monoclinic GaAl3As2SbP in No. 6 by HSE06 hybrid DFT → computed E_gap 1.29 eV
tetragonal CuAl4 in No. 87, (0 0 1) slab, 7.9 Å thick layer by DFT (PBEsol) → E_vac − E_F 4.32 eV
MgCd2Zn2Te5 in R3m by r²SCAN+D3(BJ) → directional harmonic mean hole mass ⟨1/m_h*⟩⁻¹ 0.306 mₑ
monoclinic MgZnO2 in No. 8 by HSE06@PBE → computed E_gap 3.72 eV; vs measured: Mg0.5Zn0.5O (alloy): band gap 4.5 eV (film, metastable solid solution)
cubic SnSi in No. 216 by GFN1-xTB (tight binding) → K_0 64 GPa
trigonal PtPBr in No. 156, two-dimensional crystal, 1 layer thick by DFT-LDA (remark: doubtful) → conduction band minimum below the vacuum level 4.42 eV
monoclinic Zr2TaTiSi8 in No. 8 by MACE-MPA-0 (machine-learned potential) → modulus of rigidity (Hill average) 102.5 GPa, Hill-averaged Young's modulus 251.3 GPa, highest Gamma-point phonon wavenumber of the calculated cell 420.3 cm^-1, formation energy referenced to the Amm2 phases of ZrTiSi4 and ZrTaSi4 -5.758 meV/atom
Si2GeN4 in P21/m, (010) surface, 5.9 Å film by revPBE+D3(BJ) → computed lowest direct bandgap 1.682 eV
Cd3S2Se in P3m1, neutral S vacancy (site 2 of 2), 24-atom cell by PBE0@PBE → computed widest DOS gap near the Fermi level E_F 2.306 eV, computed HOMO-LUMO gap 2.306 eV
cubic Pt3Cd in No. 221, gallium substituting for cadmium (Ga_Cd), 1 in every 8 substituted by PET-OMat-S (machine-learned potential) → substitutional energy -0.92 eV
stishovite (SiO2) in P42/mnm, neutral Si vacancy, 24-atom cell by DFT-LDA → avg. 1NN radial relaxation around the defect (+ outward, − inward) 0.102 Å, maximum host-atom displacement 0.131 Å
AgBiS2 in R-3m, neutral Ag-on-Bi antisite, 28-atom cell by DFT (PBE) → avg. 1NN radial relaxation around the defect (+ outward, − inward) -0.047 Å, maximum host-atom displacement 0.365 Å
rhombohedral NiTe in No. 166, two-dimensional crystal, 2-layer slab by DFT-LDA → cleavage energy 0.65 J/m²
trigonal HfSTe in No. 156, phosphorus substituting for sulfur (P_S), 1 in every 9 substituted by PBE+D3(BJ) → substitutional energy 1.65 eV
rhombohedral Cs8BaPbBr12 in No. 148 by PET-OMat-S (machine-learned potential) → ΔH_f -1.88 eV/atom
trigonal TiVRuC in No. 164, selenium substituting for carbon (Se_C) (next to 6 Ti), 1 in every 8 substituted by r²SCAN+SOC (remark: doubtful: it includes the strain energy of another functional's geometry) → substitutional energy 3.19 eV
alpha-Fe, (0 0 1) slab, 7.0 Å thick layer by WC (remark: doubtful: it includes the strain energy of another functional's geometry) → E_surf 2.99 J/m²; vs measured: Fe (Im-3m): mean surface energy 1.95 J/m²
monoclinic Ba3Zn2As4 in No. 12 by PET-OMat-S+D3(BJ) (machine-learned potential) → ΔH_f -0.84 eV/atom
monoclinic Sc5InN6 in No. 12 by vdW-DF-cx → volume per atom 11.5 Å^3/atom
tetragonal Sc2Ni2Sn in No. 127, (1 0 0) slab, 7.1 Å thick layer by r2SCAN meta-GGA → computed E_gap 0.00 eV
trigonal InGaAlP3 in No. 156 by WC → computed lowest direct bandgap 1.062 eV
monoclinic CdHgBr4 in No. 12, two-dimensional crystal, 2-layer slab by PBEsol+D3(BJ) → electron band mass 0.37 mₑ
monoclinic Bi2Sb2SeTe5 in No. 12, two-dimensional crystal, 1 layer thick by r²SCAN+rVV10 (remark: doubtful: it includes the strain energy of another functional's geometry) → ΔH_f -0.17 eV/atom
B3 AlAs, silicon substituting for aluminum (Si_Al), 1 in every 16 substituted by DFT (PBEsol) (remark: doubtful) → net magnetic moment of the simulation cell (spin only) 0.058 Bohr magnetons, maximum site-projected spin moment 0.006 Bohr magnetons
orthorhombic PdIn4 in No. 68 by DFT (PBE) → crystal density 7.631 g/cm³, ⟨d_NN⟩ 2.805 Å, lattice constant a 6.385 Å, unit-cell edge length b 12.05 Å, unit-cell parameter c 6.401 Å, average distance from Pd to its 8 nearest neighbors 2.810 Å
rhombohedral Mg2CdZnO4 in No. 160 by LDA+U → computed lowest direct bandgap 1.429 eV
cubic TiCo in No. 221 by DFT (PBE) (remark: doubtful) → spin polarization near the Fermi level 35.14 %
Zn2SnSiO6 in P21/c, Ga substituting for Si, 1 in 4 by DFT (PBEsol) → lattice constant a 5.089 Å, unit-cell edge length b 5.157 Å, unit-cell parameter c 9.031 Å, average distance from the impurity site to the 6 nearest atoms 1.958 Å, per-atom volume change ΔV/V_0 2.149 %
CaF2-type CoSi2, palladium substituting for cobalt (Pd_Co), x_Pd = 25% by AM05 → DOS within ~0.4 eV of E_F 0.306 states/eV per atom
orthorhombic TiVSi4 in No. 22, (1 1 0) slab, 4.1 Å thick layer by DFT (PBE) → DOS within ~0.2 eV of E_F 0.763 states/eV per atom
orthorhombic AgCuS in No. 63 by r2SCAN meta-GGA → computed E_gap 0.43 eV; vs measured: AgCuS (room-temperature orthorhombic (beta), Cmc21): band gap 0.9 eV (optical diffuse reflectance)
Li4HfZrO6 in C2 by MACE-MPA-0 (machine-learned potential) → K_0 104 GPa